compound & symmetry & case & expt. & theory & remark & volume [Å³ per atom] \\
\hline
TeI2 & P42/mnm & - & - & DFT-LDA & - & 43.6 \\
rhombohedral BaTiO3 & - & - & volume 12.84 Å³/atom (diffraction) & r2SCAN meta-GGA & - & 13.0 \\
NbWS4 & P-6m2 & at 1 GPa & - & GFN1-xTB (tight binding) & - & 16.5 \\
MgZnO2 & R-3m & uniaxially strained by -0.5% along [11-20] & - & DFT (PBEsol) & - & 9.5 \\
LaYAl2O6 & Imm2 & - & - & MACE-MPA-0 (machine-learned potential) & - & 10.8 \\
zincblende InAs & - & (110) in-plane biaxial strain of +2% & unstrained InAs (F-43m): volume 27.79 Å³/atom (diffraction) & DFT (PBE) & - & 30.2 \\
CdSSe4 & Pmn21 & uniaxially strained by +0.8% along [100] & - & MACE-MPA-0+D3(BJ) (machine-learned potential) & - & 31.4 \\
Al4SbP3 & P-43m & +2% uniaxial strain along [001] & - & DFT (PBE) & - & 23.5 \\
SnGe7 & Cm & - & - & DFT (PBEsol) & - & 24.2 \\
RuIrAg2Al5 & Pmm2 & - & - & PET-OMat-S (machine-learned potential) & - & 18.6 \\
CSi2O6 & C222 & - & - & SevenNet-l3i5 (machine-learned potential) & - & 11.8 \\
SnSiO4 & P21 & - & - & rigid-ion Morse (force field) & doubtful: it relaxed to a cell whose proportions differ from the given one's by over 8% & 14.5 \\